1. alpha-titanium(10-11) surface (P6_3/mmc, #194): DFT-r2SCAN work function φ 3.97 eV; vs measured: Ti (P63/mmc): work function 4.3 eV
2. Sn2AgNi(01-11) surface (P-3m1, #164), no spin: r2SCAN+rVV10 work function φ 4.44 eV
3. palladium(111) surface: r2SCAN+rVV10 work function φ 5.31 eV; vs measured: work function 5.55 eV ((111) face)
4. SrAu10Zn2 (Fmmm), (012) surface: DFT-r2SCAN work function φ 4.66 eV
5. Ho6NiBi2 (P-62m), (10-10) surface: DFT-r2SCAN work function φ 3.28 eV
6. Pt4CaSi2(410) surface (Pnma, #62): DFT-r2SCAN work function φ 4.24 eV
7. Cu2LiSi(111) surface (Fm-3m, #225): DFT-r2SCAN work function φ 3.20 eV
8. PdLu3(021) surface (Pnma, #62): DFT-r2SCAN work function φ 3.38 eV
9. TiMn2Al5 (I4/mmm), (114) surface: DFT-r2SCAN work function φ 4.48 eV
10. Al6Co5Mn(132) surface (Cmmm, #65): DFT-r2SCAN work function φ 4.71 eV
11. Co2ScGeC(010) surface (Cmcm, #63), no spin: DFT-r2SCAN work function φ 4.74 eV
12. Ni8Si(211) surface (I4/mmm, #139): DFT-r2SCAN work function φ 4.43 eV
13. InAcCa(10-10) surface (P6_3/mmc, #194): DFT-PBEsol work function φ 3.11 eV
14. Pt4PrB(10-11) surface (P6/mmm, #191): DFT-r2SCAN work function φ 4.23 eV
15. Pt4Lu3(11-20) surface (R-3, #148): r2SCAN+rVV10 work function φ 4.24 eV
16. CdAg2Mg(110) surface (Fm-3m, #225): DFT-r2SCAN work function φ 4.28 eV